{"formula": "SnCaTe₂", "sg": "P4/mmm", "xc": "DFT-PBEsol", "hole mass (harmonic mean over directions) [m_e]": 0.053}
{"formula": "Pt2CoAl3", "sg": "P4/mmm", "case": "+0.75% uniaxial strain along [110]", "xc": "PET-OMAD-S (machine-learned potential)", "lowest optical phonon at the zone centre (negative if imaginary) [cm⁻¹]": 55.27}
{"formula": "AlIn₃As₄", "sg": "Amm2", "xc": "DFT-HSE06", "volume [Å³/atom]": 27.0}
{"formula": "2H-MoTe2", "sg": "P63/mmc", "case": "+4.5% shear strain between [1-100] and [0001]", "xc": "GW (G₀W₀@PBEsol)", "calculated smallest direct gap [eV]": 1.273, "lab value": "unstrained MoTe2 (P63/mmc): smallest direct gap = 1.06 eV (spectroscopic ellipsometry)"}
{"formula": "kawazulite (Bi₂Te₂Se)", "case": "uniaxial [11̄00] strain of -1.5%", "xc": "r2SCAN+D3(BJ)", "energy relative to the unstrained cell [meV/atom]": 1.350, "uniaxial stress, positive in tension [GPa]": -0.859}
{"formula": "GaZnPdBa", "sg": "R3m", "xc": "DFT-PBEsol", "resistivity times mean free path, ρλ (in the basal plane) [10⁻¹⁶ Ω m²]": 11.97, "Poisson's ratio (Hill average)": 0.336, "longitudinal speed of sound in a polycrystal [km/s]": 3.529, "transverse speed of sound in a polycrystal [km/s]": 1.753, "elastic Debye temperature [K]": 203.5}
{"formula": "CuNa₂SbS₄", "sg": "I4̄2m", "xc": "DFT-PBEsol", "volume [Å³/atom]": 24.0}
{"formula": "NiLaAs", "sg": "P6₃/mmc", "xc": "DFT (LDA)", "density of states within about 0.2 eV of the Fermi level [states/eV per atom]": 0.416}